{"formula": "zinc-blende SZn", "case": "applied [001]–[110] shear of +6.75%", "xc": "GGA-PBEsol", "shear modulus (Hill average) [GPa]": 34.40, "Young's modulus (Hill average) [GPa]": 90.13, "energy relative to the unstrained cell [meV/atom]": 13.22, "shear stress [GPa]": 3.267, "Poisson's ratio (Hill average)": 0.310, "expt.": "unstrained SZn (F-43m): Young's modulus = 74 GPa (polycrystal, standard CVD), Poisson's ratio = 0.32 (polycrystal, 293 K, multispectral grade); unstrained SZn (cubic, F-43m): shear modulus = 33 GPa (293 K, polycrystal average from single-crystal data)"}
{"formula": "CdPbSe2", "sg": "R-3m, no. 166", "xc": "PET-OMat-S (machine-learned potential)", "shear modulus (Hill average) [GPa]": 21.67, "Young's modulus (Hill average) [GPa]": 57.25, "elastic constant C11 [GPa]": 80.77, "elastic constant C12 [GPa]": 42.04, "elastic constant C13 [GPa]": 38.08, "elastic constant C33 [GPa]": 82.02}
{"formula": "NiW3", "sg": "Pm-3m, no. 221", "xc": "PET-OMAD-S (machine-learned potential)", "shear modulus (Hill average) [GPa]": 70.00, "Young's modulus (Hill average) [GPa]": 190.6, "elastic constant C11 [GPa]": 261.6, "elastic constant C12 [GPa]": 213.1, "elastic constant C44 [GPa]": 137.3, "Poisson's ratio (Hill average)": 0.361}
{"formula": "LaIr2Si2", "sg": "I4/mmm", "xc": "PET-OMAD-S (machine-learned potential)", "shear modulus (Hill average) [GPa]": 103.0, "Young's modulus (Hill average) [GPa]": 252.7, "elastic constant C11 [GPa]": 294.5, "elastic constant C12 [GPa]": 124.8, "elastic constant C13 [GPa]": 87.32, "elastic constant C33 [GPa]": 221.9}
{"formula": "VZr2N3", "sg": "P-3m1", "xc": "PET-OMat-S (machine-learned potential)", "shear modulus (Hill average) [GPa]": 125.1, "Young's modulus (Hill average) [GPa]": 318.8, "elastic constant C11 [GPa]": 377.6, "elastic constant C12 [GPa]": 143.8, "elastic constant C13 [GPa]": 174.2, "elastic constant C33 [GPa]": 380.5}
{"formula": "InN2Sc", "sg": "R3m, no. 160", "xc": "GGA-PBEsol", "shear modulus (Hill average) [GPa]": 45.95, "Young's modulus (Hill average) [GPa]": 124.4, "elastic constant C11 [GPa]": 229.7, "elastic constant C12 [GPa]": 113.3, "elastic constant C13 [GPa]": 90.27}
{"formula": "rock-salt PbSe", "sg": "Fm-3m", "xc": "GFN1-xTB (tight binding)", "shear modulus (Hill average) [GPa]": 48.78, "Young's modulus (Hill average) [GPa]": 125.3, "elastic constant C11 [GPa]": 289.7, "elastic constant C12 [GPa]": 0.47, "elastic constant C44 [GPa]": 18.60, "Poisson's ratio (Hill average)": 0.284, "expt.": "shear modulus = 25.3 GPa (300 K, from measured sound speeds, ultrasonic pulse-echo), Young's modulus = 64.3 GPa (polycrystal, resonant ultrasound spectroscopy), C11 = 123.7 GPa (300 K), C12 = 19 GPa (300 K), C44 = 15.9 GPa (300 K), Poisson's ratio = 0.29 (rock salt, ultrasonic sound velocity)"}
{"formula": "BeTe", "sg": "F-43m", "case": "+1.6% biaxial strain in the (001) plane", "xc": "GGA-PBEsol", "shear modulus (Hill average) [GPa]": 40.18, "Young's modulus (Hill average) [GPa]": 97.49, "energy relative to the unstrained cell [meV/atom]": 3.445, "mean in-plane stress, positive in tension [GPa]": 1.656, "Poisson's ratio (Hill average)": 0.213}